1. MgSiS3 [C2/c]: r2SCAN mean atomic volume 19.9 Å³/atom
2. Zr2Pt6B [Fm-3m]: HSE06 mean atomic volume 15.6 Å³/atom
3. TaCoNi [Cmcm]: BEEF-vdW mean atomic volume 13.2 Å³/atom
4. In3AsSb2 [P-3m1], +1.6% uniaxial strain along [0001]: r2SCAN mean atomic volume 26.6 Å³/atom
5. fcc Ar [Fm-3m]: r2SCAN+D3(BJ) (remark: doubtful: two programs disagree under rVV10) mean atomic volume 37.2 Å³/atom
6. Ge4SSeTe2 [P4/mmm]: PBEsol mean atomic volume 23.2 Å³/atom
7. CSe2 (carbon diselenide) [P4_2/mnm], at 0.5 GPa: HSE06+D3 mean atomic volume 31.4 Å³/atom
8. Cu3BiO4 [P6_3/mmc]: r2SCAN+D3(BJ) mean atomic volume 13.4 Å³/atom
9. white tin (elemental tin): PET-OMAD-S (machine-learned potential) mean atomic volume 26.8 Å³/atom; vs lab value: volume 27.05 Å³/atom (diffraction)
10. Pt2Si [I4/mmm], +1% uniaxial strain along [110]: rMS-RPBEl mean atomic volume 15.4 Å³/atom; vs lab value: unstrained Pt2Si (I4/mmm): volume 15.49 Å³/atom (diffraction)
11. ordered Mg0.75Hg0.25Te0.25Se0.75 [Ima2]: PBEsol mean atomic volume 28.4 Å³/atom
12. LiCoC4O4 [P-43m], at 6 GPa: PET-OMat-S (machine-learned potential) mean atomic volume 15.5 Å³/atom